compound & space group & system & theory & remark & result & measured \\
\hline
SrBiO3 & P21/c & -1.5% biaxial strain in the (010) plane & r²SCAN & - & calculated E$_{g}$ (direct) 1.364 eV & - \\
C8H6N2O2Se4 & P-1 & - & r2SCAN+D4 & doubtful & m$_{e}$* 0.70 mₑ & - \\
Pd$_{2}$F$_{5}$ & C2/c & - & r²SCAN & - & atomic volume 13 Å^3/atom & - \\
Nb$_{2}$CuAl$_{3}$ & R-3m & - & MACE-MPA-0 (machine-learned potential) & - & E$_{form}$ -0.4 eV atom⁻¹ & - \\
Nb$_{3}$FeCu & Fmmm & -2.25% biaxial strain parallel to (001), zero out-of-plane strain & r²SCAN & - & mean nearest-neighbour (NN) spacing 2.435 Å; shortest bond length from Nb to its first coordination sphere 2.472 Å; largest Nb–ligand distance in the first coordination shell 3.215 Å & - \\
tetragonal HfO$_{2}$ & - & - & TASK & doubtful & hole effective mass (harmonic mean over directions) 1.245 mₑ & - \\
Cs$_{3}$NiO$_{2}$ & P4$_{2}$/mnm & - & mBEEF & - & E$_{form}$ -1.1 eV atom⁻¹ & - \\
Ca3Ag2Zn2P4 & P-3m1 & - & GGA-PBEsol & - & E$_{form}$ -0.7 eV atom⁻¹ & - \\
Ca3CuN2O & P4/mmm & - & DFT-LDA & - & E$_{form}$ -1.7 eV atom⁻¹ & - \\
β-PbO2 & P42/mnm & +1% biaxial strain in the (110) plane & r²SCAN & - & atomic volume 14 Å^3/atom & unstrained PbO2 (P42/mnm): volume = 13.87 Å³/atom (diffraction) \\
Cs$_{2}$AuBi & Cmcm & - & MACE-MPA-0 (machine-learned potential) & - & atomic volume 46 Å^3/atom & - \\
CrInTe4 & P2/m & -4.5% uniaxial strain along [010], other dimensions held & SevenNet-l3i5 (machine-learned potential) & - & energy difference ΔE with respect to the unstrained lattice 10.88 meV atom⁻¹; tension-positive uniaxial stress -2.061 GPa & - \\
Cd4Se3Te & Cm & +1.2% biaxial strain in the (100) plane & vdW-DF-cx & - & hole effective mass (harmonic mean over directions) 0.188 mₑ; energy difference ΔE with respect to the unstrained lattice 1.931 meV atom⁻¹; mean in-plane stress (negative in compression) 0.829 GPa & - \\
KSbBr$_{4}$ & C2/m & - & rev-vdW-DF2 & doubtful & m$_{e}$* 0.70 mₑ & - \\
Pb3Cd5S8 & P3m1 & - & r²SCAN & doubtful & hole effective mass (harmonic mean over directions) 2.865 mₑ & - \\
In2HfBr2I4 & C2/m & -3% biaxial strain in the (100) plane & r²SCAN & - & calculated E$_{g}$ (direct) 2.312 eV & - \\
Ba$_{2}$Pt$_{2}$Pd$_{2}$As$_{3}$ & I-4m2 & - & OFR2 & - & DOS near E$_{F}$ (about ±0.2 eV) 0.437 states/eV per atom & - \\
EuFCl & P4/nmm & +1% uniaxial strain along [001] & GGA-PBEsol & - & m$_{e}$* 0.99 mₑ & - \\
FeIr$_{3}$Ga$_{2}$ & P4/mmm & +2% biaxial strain parallel to (110), zero out-of-plane strain & GGA-PBEsol & - & net magnetization 0.7 μB/atom & - \\
Pb3S2Te & P-3m1 & - & optB86b-vdW & - & atomic volume 29 Å^3/atom & - \\
Ti$_{2}$Mo$_{2}$CN & Imm2 & (100)-plane biaxial strain: -4.5% & GGA-PBEsol & - & DOS near E$_{F}$ (about ±0.2 eV) 0.716 states/eV per atom; energy difference ΔE with respect to the unstrained lattice 58.46 meV atom⁻¹; mean in-plane stress (negative in compression) -19.34 GPa & - \\
TiFeN & P4/nmm & spins parallel & rVV10 & - & DOS near E$_{F}$ (about ±0.4 eV) 0.659 states/eV per atom; spin polarization ratio near the Fermi energy 2.78 %; largest single-site spin moment (m$_{max}$) 2.010 μB & - \\
Zr$_{2}$Ti$_{3}$Ge$_{4}$ & P2$_{1}$/c & +2.4% biaxial strain parallel to (001), zero out-of-plane strain & r²SCAN & - & calculated energy band gap 0.0 eV & - \\
Cs$_{3}$AlF$_{6}$ & I4/m & - & r²SCAN & - & E$_{form}$ -3.4 eV atom⁻¹ & - \\